HfZr6N7 in R-3m, no. 166, at 12 GPa | PET-OMat-S (machine-learned potential) | cell volume per atom: 12 Å³/atom
Ge6SnSSe6 in R3m, no. 160 | HSE | calculated band gap: 0.4 eV
In4Sn4Bi3Sb in P-43m, no. 215, at 1 GPa | PET-OMat-S (machine-learned potential) | cell volume per atom: 34 Å³/atom
Ga4NP3 in P3m1, no. 156, -1% uniaxial strain along [1-100] | r²SCAN | cell volume per atom: 18 Å³/atom
Fe2PdAlC in P4/mmm, no. 123 | HSE | calculated band gap: 0.0 eV
ordered Ag2FeSnSe3.5S0.5 in Pm, no. 6, at 4 GPa | r2SCAN+rVV10 | magnetic moment per atom: 0.0 μB/atom
Au2Pb in Fm-3m, no. 225 | SCAN | cell volume per atom: 24 Å³/atom [experiment: Au2Pb (Fd-3m): volume = 20.75 Å³/atom (diffraction)]
cubic CsMnCl3, +1.5% biaxial strain in the (001) plane | HLE17 | maximum site-projected spin moment: 4.586 Bohr magnetons
C5H5NS3 in P-1, no. 2 | PET-OMat-S+D3(BJ) (machine-learned potential) (remark: without LO-TO splitting) | highest-frequency Γ mode without LO–TO splitting: 3100 cm-1
Mg2SnCdSe4 in C2/m, no. 12, +0.75% biaxial strain in the (010) plane | r²SCAN | elastic strain energy: 0.859 meV per atom | ⟨σ∥⟩ (tension positive): 0.864 GPa
3R delafossite YCuO2, +2.4% biaxial strain in the (10-10) plane | r²SCAN | cell volume per atom: 16 Å³/atom
Ca2In in I4/mmm | GGA-PBEsol | mean Fermi velocity ⟨vF⟩: 5.330 10⁵ m/s
CSe in P213 | rev-vdW-DF2 (remark: doubtful: two programs disagree under rev-vdW-DF2) | cell volume per atom: 23 Å³/atom
La2RhIn4Pb2 in I4/mmm, on the lattice of La2RhIn4Ge2 | HSE | calculated band gap: 0.0 eV
COS in R3m, no. 160, at 4.5 GPa | HSE06+D3 | calculated band gap: 5.5 eV
ordered Al0.5Ga0.5S in Cm, no. 8 | HSE06+D3 | cell volume per atom: 22 Å³/atom
Ni3AgSb2Bi in Cm, no. 8 | r²SCAN | a-axis lattice constant: 12.50 angstrom | unit-cell parameter b: 4.108 angstrom | cell parameter along the c axis: 5.042 angstrom | calculated density: 9.595 g/cm3 | average nearest-neighbour interatomic distance: 2.553 angstrom | β angle of the conventional unit cell: 100.1 degrees
Sr2CoB2O6 in C2/m, no. 12, +3% biaxial strain in the (001) plane | r²SCAN | calculated band gap: 1.1 eV [experiment: unstrained Sr2CoB2O6 (C2/m): band gap = 3.5 eV (powder, UV-vis diffuse reflectance)]
LaYAl2 in Amm2, no. 38 | PET-OMat-S (machine-learned potential) | θD from elastic constants: 282.3 K
Sn3Pb3S2Te4 in Pm, -0.5% uniaxial strain along [100] | HSE | maximum first-shell Sn–neighbour separation r_max: 3.526 angstrom
HfTi2Te6 in P-31m, no. 162, P-31m order with 33% unlike pairs | r2SCAN+D3(BJ) | E_f: -0.9 eV atom⁻¹
GeSe3 in P2_1/m, no. 11 | rev-vdW-DF2 | cell volume per atom: 25 Å³/atom
CaSnI4 in C2/m, no. 12 | DFT-LDA | cell volume per atom: 38 Å³/atom
hexagonal-diamond Ge, +3% biaxial strain in the (11-20) plane | MS-PBEl | cell volume per atom: 24 Å³/atom [experiment: unstrained Ge (Fd-3m): volume = 22.63 Å³/atom (diffraction)]